rVV10 run on CrBr3 (R-3) (remark: without LO-TO splitting) finished: highest zone-center phonon = 283 cm⁻¹; vs measured: highest zone-centre phonon 278 cm⁻¹ (rhombohedral BiI3 type, single crystal, Raman spectroscopy)